Simulation summary

Mg2SeTe in I-42d, -0.75% biaxial strain in the (100) plane; PET-OMat-S (machine-learned potential); energy relative to the unstrained cell 0.375 meV/atom; mean in-plane stress, positive in tension -0.279 GPa
Ga1 Hf1 V1 in P4/nmm; TM; volume 17 Å³/atom
rock salt magnesium sulfide; DFT (r2SCAN); density 2.674 g/cm³; mean distance to the nearest neighbour 2.596 Å; lattice constant a 5.193 Å; mean distance from S to its 6 nearest neighbours 2.596 Å; vs measured: density = 2.68 g/cm³ (pycnometry), a = 5.2 Å (cubic, 298 K)
hexagonal molybdenum phosphide, -1.5% biaxial strain in the (11-20) plane; DFT (r2SCAN) (remark: without LO-TO splitting); top optical phonon 424 cm-1; vs measured: unstrained MoP (P-6m2): highest zone-centre phonon = 409 cm⁻¹ (single crystal, Raman at room temperature)
In2 Mg1 Se6 Zn2 in P1, -1% biaxial strain in the (100) plane; hybrid DFT (HSE06); lowest optical phonon at the zone centre (negative if imaginary) 46.71 cm⁻¹
As1 Ca2 Cu2 P1 in P6̄m2, +1.6% uniaxial strain along [1-100]; MACE-MPA-0 (machine-learned potential); lowest optical phonon at the zone centre (negative if imaginary) 82.74 cm⁻¹
Au1 Br2 Cs3 in I4/mmm, on the lattice of Cs3AuI2; DFT-PBEsol; lowest optical phonon at the zone centre (negative if imaginary) 20.36 cm⁻¹; mean electronic relative permittivity 2.783; long-wavelength refractive index (mean over directions) 1.668; birefringence (extraordinary less ordinary index) -0.016
Cu3 Ni1 Pd1 Sc1 in R3m; hybrid DFT (HSE06); volume 13 Å³/atom
Au2 Cu2 Sn1 in I4mm; DFT-PBEsol (remark: without LO-TO splitting); top optical phonon 161 cm-1
chalcopyrite AgTlSe₂ in I4̄2d; PET-MAD-S 1.6 (machine-learned potential); shear modulus (Hill average) 11.16 GPa; Young's modulus (Hill average) 31.03 GPa; elastic constant C11 53.33 GPa; elastic constant C12 43.10 GPa; elastic constant C13 43.32 GPa; elastic constant C33 55.51 GPa
As2S2Se in R-3m, on the lattice of Sb2S2Se; HSE06+D3; theoretical smallest direct gap 1.303 eV
Al1 F9 Sc2 in P3̄m1; r2SCAN+D3(BJ)-ATM (remark: without LO-TO splitting); top optical phonon 703 cm-1
C1 N1 Zr8 in Fm3̄m; DFT (r2SCAN); lowest optical phonon at the zone centre (negative if imaginary) 72.12 cm⁻¹
Zr2Ti3Ir in R-3m; SCAN+rVV10; volume 18 Å³/atom
F8 In1 Pd2 in C2/m; DFT-PBEsol; bulk modulus 39 GPa
Cl6 Na2 Pb1 Sn1 in R3; MACE-MPA-0 (machine-learned potential); volume 30 Å³/atom